Calculated properties

formula & space group & case & theory & remark & result & expt. \\
\hline
orthorhombic EuZrF$_6$ & Cmme & - & PBE+U & - & maximum local spin moment 6.740 μ_B & - \\
tetragonal MgZn$_3$Fe$_8$O$_{16}$ & P-4m2 & - & PBE+U & - & maximum local spin moment 4.290 μ_B & - \\
tetragonal KNa$_2$Ni$_2$F$_7$ & I4/mmm & - & PBE+U & - & maximum local spin moment 1.820 μ_B & - \\
clinopyroxene NaVGe$_2$O$_6$ & - & - & PBE+U & - & maximum local spin moment 1.900 μ_B & - \\
tetragonal MgFe$_2$O$_4$ & I4$_1$/amd & uniaxial strain ∥ [100]: -2.4% & WC & - & maximum local spin moment 3.834 μ_B & MgFe2O4 (spinel, Fd-3m): ordered moment 2.48 μB (for Fe, Fe3+ on octahedral B site, 14 mol% Mg on A sites, neutron diffraction) \\
Ni3Nb2O8 & C2/c & - & r²SCAN & - & maximum local spin moment 1.670 μ_B & - \\
orthorhombic ZnInMnO$_4$ & Imma & - & PBE+U & - & maximum local spin moment 3.900 μ_B & - \\
NaSrNi2F7 & Imma & - & r²SCAN & - & maximum local spin moment 1.760 μ_B & - \\
hexagonal Ba$_3$Ni$_2$MoO$_9$ & P6$_3$/mmc & - & PBE+U & - & maximum local spin moment 1.580 μ_B & - \\
hexagonal Ni$_6$InSi$_6$ & P6/mmm & - & GGA-PBE & - & maximum local spin moment 0.000 μ_B & - \\
MnPS3 & C2/m & +2.25% uniaxial strain along [010], other dimensions held & r2SCAN+rVV10 & - & maximum local spin moment 4.391 μ_B; energy relative to the unstrained structure 3.306 meV per atom; axial stress under uniaxial loading (tensile positive) 2.312 GPa & unstrained MnPS3 (monoclinic layered, antiferromagnetic, C2/m): ordered moment 4.43 μB (for Mn, neutron powder diffraction) \\
tetragonal Cs$_2$Mn$_4$Zn$_2$O$_7$ & P4$_2$/mnm & - & PBE+U & - & maximum local spin moment 4.540 μ_B & - \\
CaMnN2 & P63/mmc & - & rSCAN & - & maximum local spin moment 3.040 μ_B & - \\
tetragonal FeGa$_2$Se$_4$ & I-42m & - & HSE06 & - & maximum local spin moment 3.505 μ_B & - \\
rutile-type NiF$_2$ & - & - & LDA+U & - & maximum local spin moment 1.739 μ_B & ordered moment 2 μB (tetragonal, for Ni, 23 K) \\
orthorhombic MnNiF$_4$ & Cmmm & - & GGA-PBEsol & not the ground state & maximum local spin moment 4.144 μ_B & - \\
orthorhombic LaFeLu$_2$O$_6$ & Amm2 & - & PW91 & - & maximum local spin moment 3.916 μ_B & - \\
tetragonal MnTe & I-4m2 & 3 GPa & RPBE & - & maximum local spin moment 3.894 μ_B & MnTe (NiAs type, P63/mmc) at ambient pressure: ordered moment 5 μB (for Mn) \\
tetragonal CsLiCoF$_4$ & P4/mmm & 4.5 GPa & GGA-PBE & - & maximum local spin moment 2.405 μ_B & - \\
orthorhombic K$_2$OsCl$_4$Br$_2$ & Imm2 & - & HSE06 & - & maximum local spin moment 1.618 μ_B & - \\
orthorhombic FeNbO$_4$ & Cmmm & under biaxial strain of +2% in the (001) plane & GGA-PBEsol & not the ground state & maximum local spin moment 3.732 μ_B; energy relative to the unstrained structure 8.732 meV per atom; average of the two in-plane principal stresses (tension taken as positive) 6.191 GPa & - \\
K3NaCo2F8 & P-3m1, trigonal & - & PBE+U & - & maximum local spin moment 2.740 μ_B & - \\
monoclinic BaCuCoF$_7$ & C2 & - & r²SCAN & - & maximum local spin moment 3.200 μ_B & - \\
RbBaCrO3 & Cmce & - & PBE+U & - & maximum local spin moment 2.980 μ_B & - \\
rhombohedral MnCdTe$_2$ & R3m & ↑↓↑↓ spin stacking of (0001) planes & GGA-PBEsol & - & maximum local spin moment 4.231 μ_B; energy difference ΔE with respect to the ferromagnetically initialised state -19.08 meV per Mn atom & - \\
orthorhombic HfVSe$_4$ & Cmmm & - & HSEsol & - & maximum local spin moment 1.766 μ_B & - \\
trigonal Ag$_5$BiMnO$_6$ & P-31c & - & PBE+U & - & maximum local spin moment 3.450 μ_B & - \\
cubic Fe$_3$AlSi & Pm-3m & - & GGA-PBE & - & maximum local spin moment 1.760 μ_B & - \\
orthorhombic Cr$_3$CAs & Cmcm & - & GGA-PBE & - & maximum local spin moment 1.220 μ_B & - \\
ReMo2TiS8 & No. 156 & - & LDA & doubtful: the smearing may have much effect on the result & maximum local spin moment 0.000 μ_B & - \\
BiInCr2O6 & R3 & - & PBE+U & - & maximum local spin moment 2.940 μ_B & - \\
Rb2K2Co3O6 & C2/m & - & r²SCAN & - & maximum local spin moment 1.570 μ_B & - \\